NaCl-type manganese monotelluride
functional: GGA-PBE
remark: not the ground state
volume: 23.7 Å³/atom
measured: volume 26.73 Å³/atom (diffraction)

NdSmZn2 (No. 225)
functional: LDA
density of states within about 0.2 eV of the Fermi level: 4.680 states/eV per atom
mean Fermi velocity: 0.654 10⁵ m/s
spin polarisation near the Fermi level: 86.96 %
largest spin moment on one atom: 6.030 μB

PdAuPb4 (I422)
functional: GGA-PBEsol
computed band gap: 0.00 eV

MgSe2Zn (No. 156)
functional: HSE
computed smallest direct gap: 2.620 eV

Mg5S2Se2Te (No. 107)
functional: PET-MAD-S 1.6 (machine-learned potential)
energy of formation: -1.42 eV/atom

alpha-stannous selenide
functional: GW (G0W0 from PBE)
computed band gap: 0.78 eV
measured: band gap 0.89 eV (orthorhombic (GeS-type, Pnma), single crystal, 300 K, optical absorption)

C3GeSi3Sn (No. 156)
functional: PBEsol+D3
computed band gap: 0.00 eV

C2Ge2Si3Sn (No. 8)
functional: MACE-MPA-0 (machine-learned potential)
energy of formation: 0.23 eV/atom

ScTe2Sb3Se (R3m), on the lattice of ScTe2Bi3Se
functional: PBE+D3(BJ)
density of states within about 0.2 eV of the Fermi level: 0.585 states/eV per atom

CdMnS3Zn (No. 44)
functional: PET-OMat-S (machine-learned potential)
remark: not the ground state
lowest optical phonon at the zone centre (negative if imaginary): 57.27 cm⁻¹

Si4Ti3W (No. 47)
functional: WC
density of states within about 0.2 eV of the Fermi level: 0.585 states/eV per atom

AlGa (No. 65)
functional: optB86b-vdW
volume: 17.6 Å³/atom